Calculated properties

* HfTi2MoSi8 (space group Pm): PET-OMAD-S (machine-learned potential) bulk modulus K 142 GPa
* Ga2AlAs3 (space group R3): PET-OMat-S (machine-learned potential) bulk modulus K 62 GPa
* Ti3Pb2S2 (space group R-3m): SevenNet-0 (machine-learned potential) bulk modulus K 70 GPa
* In2GaAlSb4 (space group Pm): PET-OMAD-S (machine-learned potential) bulk modulus K 45 GPa
* PbC3 (space group P-4m2), using the GeC3 cell parameters: rev-vdW-DF2 bulk modulus K 436 GPa
* antifluorite Rb2O: rev-vdW-DF2 bulk modulus K 26 GPa
* MnCoNi6 (space group P4/mmm): PET-OMat-S (machine-learned potential) bulk modulus K 181 GPa
* Cd2ZnSeTe2 (space group P3m1): revPBE+D3(BJ) bulk modulus K 49 GPa
* ScGa2AlO6 (space group R3), using the ScIn2AlO6 cell parameters: DFT (PBE) bulk modulus K 115 GPa
* NiCuAl2 (space group P4/mmm): DFT (PBE) bulk modulus K 139 GPa
* In3GaSb2Bi2 (space group Cm): PET-OMat-S (machine-learned potential) bulk modulus K 33 GPa
* ordered Si0.5Ge0.5 (space group Pm): GFN1-xTB (tight binding) bulk modulus K 77 GPa
* FeAl2 (space group I4/mmm), using the RuAl2 cell parameters: DFT (PBEsol) bulk modulus K 104 GPa
* Ca4PSbO (space group Amm2), 67% unlike-species pairs, Amm2 ordering: MACE-MPA-0 (machine-learned potential) bulk modulus K 50 GPa
* PtIrSi (space group Pm): MACE-MPA-0 (machine-learned potential) bulk modulus K 228 GPa
* LiNbO3-type MgSiO3: MACE-MPA-0 (machine-learned potential) bulk modulus K 216 GPa; vs observed: MgSiO3 (perovskite, Pnma): bulk modulus 258 GPa (powder, isothermal, pressure derivative assumed 4, static compression)
* CuAlTi2O6 (space group R3): rigid-ion Morse (force field) bulk modulus K 188 GPa
* ordered Mg0.5Zn0.5Ni (space group Fm-3m): DFT-LDA bulk modulus K 173 GPa
* cubic AlN (space group F-43m): optB86b-vdW bulk modulus K 199 GPa; vs observed: AlN (wurtzite, P63mc): bulk modulus 210.4 GPa (derived from measured elastic constants)
* CaB6 (space group Pm-3m): MACE-MPA-0 (machine-learned potential) bulk modulus K 149 GPa; vs observed: bulk modulus 170 GPa (powder, synchrotron XRD in a diamond anvil cell at room temperature)
* fcc Fe (space group Fm-3m): DFT (PBE) (remark: not the ground state) bulk modulus K 210 GPa; vs observed: bulk modulus 127 GPa (fcc, zero-pressure term of linear pressure fit, synchrotron X-ray diffraction)
* ordered Sn0.25Si0.75 (space group P3m1): MACE-MPA-0 (machine-learned potential) bulk modulus K 70 GPa
* InAs (space group Pa-3): PET-OMat-S+D3(BJ) (machine-learned potential) bulk modulus K 54 GPa; vs observed: InAs (F-43m): bulk modulus 58 GPa
* SnSi5Ge6 (space group Cm): PET-OMAD-S (machine-learned potential) bulk modulus K 71 GPa
* HfPtSi (space group Pnma): DFT (PBE) bulk modulus K 191 GPa
* NaBi2 (space group Fd-3m): DFT-LDA bulk modulus K 38 GPa
* Cs2TiBr3I3 (space group R3m): SevenNet-l3i5 (machine-learned potential) bulk modulus K 7 GPa
* WSe3 (space group P6/mmm): PET-OMAD-S (machine-learned potential) bulk modulus K 63 GPa
* LaYCo4P4 (space group C2/m): SevenNet-0 (machine-learned potential) bulk modulus K 119 GPa
* rock-salt InN: r2SCAN meta-GGA bulk modulus K 186 GPa; vs observed: bulk modulus 170 GPa (rocksalt)
* Mn6RuPtN2 (space group P4/mmm): MACE-MPA-0 (machine-learned potential) bulk modulus K 146 GPa
* geikielite (MgTiO3), using the MgGeO3 cell parameters: PET-MAD-S 1.6 (machine-learned potential) bulk modulus K 217 GPa; vs observed: MgTiO3 (R-3): bulk modulus 161 GPa (single crystal, high-pressure single-crystal X-ray diffraction)